First-principles data

Experiment gives CuS (P63/mmc) a = 3.81, c = 16.4 Å (covelline). DFT (r2SCAN) predicts that covellite copper(II) sulfide (space group P63/mmc) has a unit-cell edge length a of 3.770 angstrom and a cell length c of 16.352 angstrom.
RPBE predicts that 1T-CrTe2 (space group P-3m1) has an atomic volume of 36.2 Å^3/atom.
Experiment gives K2CuGa3Se6 (C2/c) a volume of 26.18 Å³/atom (293 K, diffraction). r2SCAN0 gives potassium copper gallium selenide (K2CuGa3Se6) (space group C2/c) an atomic volume of 26.1 Å^3/atom.
In experiments on Bi12SiO20 (I23), a = 10.104 Å (sillenite, single crystal). DFT (LDA) gives bismuth silicon oxide (space group I23) a unit-cell edge length a of 9.947 angstrom.
PBE+D3 predicts that monoclinic TaNi3 has a Ni spin magnetic moment ms of 0.00 μB.
In experiments on BaAg2SnS4 (I222), a = 6.854, b = 7.127, c = 8.117 Å (diffraction, on the paper's own axes). BLYP predicts that barium silver tin sulfide (BaAg2SnS4) (space group I222) has a unit-cell edge length a of 6.978 angstrom, a lattice parameter b of 7.722 angstrom and a cell length c of 8.482 angstrom.
As measured, Ba(N3)2 (P21/m) has a formation enthalpy of -22 kJ/mol, or -0.0326 eV/atom. revPBE gives barium azide (space group P21/m) a formation energy from the elements of -0.04 eV atom⁻¹.
In the lab, Na2S (Fm-3m) shows a volume of 23.39 Å³/atom (diffraction). r2SCAN, at 300 K with vibrations gives cubic sodium sulfide an atomic volume of 23.6 Å^3/atom.
optB86b-vdW predicts that zinc blende aluminum phosphide (space group F-43m) has a C33 of 127 GPa, a C44 of 61.3 GPa and a C66 of 61.3 GPa.
Experimentally, La3CuGeSe7 (P63) has a band gap of 2.0 eV (hexagonal, approximate value). r2SCAN+rVV10 gives La3CuGeSe7 (space group P63) a theoretical min. direct gap of 1.57 eV.
revTPSS gives calcium zinc oxysulfide (space group P63mc) an atomic volume of 17.4 Å^3/atom.
As measured, RbI (Fm-3m) has a shear modulus of 5.03 GPa (NaCl structure, polycrystal, 298 K, Voigt-Reuss-Hill average of single-crystal constants, from single-crystal elastic constants), a Young's modulus of 13 GPa (polycrystal, 298 K), a Poisson's ratio of 0.303 (rock salt, 298 K, Hill average of measured single-crystal constants, ultrasonic pulse), a C11 of 25.83 GPa (NaCl structure, single crystal, 298 K, adiabatic, ultrasonic) and a C12 of 3.4 GPa. revPBE gives rock-salt RbI (space group Fm-3m) an isotropic shear modulus of 4.10 GPa, an isotropic Young's modulus of 10.3 GPa, an isotropic Poisson ratio ν of 0.260, a C11 of 15.3 GPa, a C12 of 3.1 GPa and a C13 of 3.1 GPa.
Experimentally, AlSb (F-43m) has a zone-centre LO phonon of 42.1 meV, or 340 cm⁻¹ (single crystal, 300 K, p-type, infrared reflectivity). revPBE+D3 predicts that zinc blende aluminum antimonide has an ω_max(Γ) with LO-TO splitting of 340 cm-1 and a Γ-point LO phonon wavenumber of 340 cm-1.
Experimentally, Y3Fe5O12 (Ia-3d) has a shear modulus of 78.33 GPa (garnet, 293 K, Hill average of single-crystal elastic constants, ultrasonic pulse), a Young's modulus of 201.7 GPa (garnet, 296 K, Hill average of single-crystal stiffnesses), a Poisson's ratio of 0.292 (garnet, 296 K, Hill average of single-crystal stiffnesses), a C11 of 269 GPa (single crystal) and a C12 of 107.7 GPa (garnet, single crystal, 298 K). r2SCANh gives YIG garnet an isotropic shear modulus of 79.2 GPa, an isotropic Young's modulus of 206 GPa, an isotropic Poisson ratio ν of 0.298, a C11 of 277 GPa, a C12 of 116 GPa and a C13 of 116 GPa.
LAK gives monazite neodymium phosphate a C33 of 202 GPa, a C44 of 54.2 GPa and a C66 of 51.9 GPa.
In experiments on TlInTe2 (I4/mcm), the band gap is 0.86 eV (indirect). HISS gives TlSe-type thallium indium ditelluride (structure from r2SCAN with the rVV10 vdW correction) a theoretical Eg of 1.10 eV.